- AuInPb (R-3m): DFT-r2SCAN V/N 26.1 Å³/atom
- Fe2PrSiC (Cmcm), spin polarisation off: DFT-PBE V/N 14.1 Å³/atom
- manganese palladium oxide MnPd3O6 (Cmmm): r2SCAN+U V/N 11.2 Å³/atom
- cesium praseodymium telluride CsPrTe2 (R-3m): DFT-PBE V/N 51.4 Å³/atom
- LiTlSe2 (I-42d): DFT-r2SCAN V/N 27.3 Å³/atom
- VO2(B): DFT-r2SCAN V/N 11.3 Å³/atom; vs expt.: volume 11.42 Å³/atom (diffraction)
- lutetium carbide Lu4C3 (I-43d): DFT-r2SCAN V/N 15.6 Å³/atom
- copper zirconium fluoride Cu3ZrF13 (Cm): DFT-r2SCAN V/N 13.4 Å³/atom
- uranium cobalt antimonide U2CoSb4 (P-4m2): r2SCAN+rVV10 V/N 24.6 Å³/atom
- sodium bismuth oxide NaBiO2 (Cc): HSE06+D3 V/N 14.6 Å³/atom; vs expt.: NaBiO2 (C2/c): volume 15.60 Å³/atom (diffraction)
- Pr4O4Se3 (Amm2): DFT-PBE V/N 20.9 Å³/atom; vs expt.: volume 20.11 Å³/atom (293 K, diffraction)
- Sn3Ge2Br8 (P-3m1): r2SCAN+rVV10 V/N 32.6 Å³/atom
- chromium zirconium telluride Cr2ZrTe4 (C2/m): DFT-PBE V/N 26.3 Å³/atom
- Mn3PdB4 (Pmmn): DFT-r2SCAN V/N 8.9 Å³/atom
- thorium titanium nitride ThTi2N4 (Pnma): DFT-r2SCAN V/N 13.8 Å³/atom
- Zn2SiSe4 (I-42m): HSEsol V/N 23.4 Å³/atom
- intermetallic YAu5 (F-43m): DFT-r2SCAN V/N 19.4 Å³/atom
- Sc2OsIr (P4/mmm): DFT-r2SCAN V/N 16.5 Å³/atom
- cesium zinc antimonide CsZnSb (P6_3/mmc): HSEsol V/N 35.3 Å³/atom
- Tb5O10Se2Cl3 (C2/m): DFT-HSE06 V/N 16.4 Å³/atom
- MnLiGeF7 (Pnn2): r2SCAN+rVV10 V/N 11.4 Å³/atom
- mercury gold selenide HgAu2Se2 (C2/m): r2SCAN+rVV10 V/N 26.5 Å³/atom
- Sr2ZnPN (P63/mmc): DFT-r2SCAN V/N 21.2 Å³/atom
- Mn9K6Te4O24 (P-1): r2SCAN+U V/N 14.8 Å³/atom